Crystal & Space group & Case & Theory & Result & expt. \\
\hline
Ni3Ta4 & P6/mmm, hexagonal & - & HSEsol & N(E) within ~0.4 eV of E_F 0.652 states/eV per atom; maximum phonon frequency at Γ (simulation cell) 337.6 cm⁻¹ & - \\
ordered Mo0.5W0.5Pt4 & P4/m, tetragonal & - & AM05 & N(E) within ~0.4 eV of E_F 0.875 states/eV per atom & - \\
Co4Ir3Ni & C222, orthorhombic & - & HISS & N(E) within ~0.4 eV of E_F 0.376 states/eV per atom; DOS spin polarization near E_F -29.14 %; largest on-site spin moment 2.392 μ_B & - \\
θ-MnN & I4/mmm & -3% uniaxial strain along [110] & r2SCAN+rVV10 & N(E) within ~0.4 eV of E_F 0.300 states/eV per atom; largest on-site spin moment 3.375 μ_B; ΔE vs. the undeformed cell 8.559 meV atom⁻¹; σ (uniaxial, tension positive) -11.27 GPa & unstrained MnN (theta-MnN, tetragonally distorted NaCl type, I4/mmm): ordered moment 3.3 μB (for Mn, 300 K, neutron powder diffraction) \\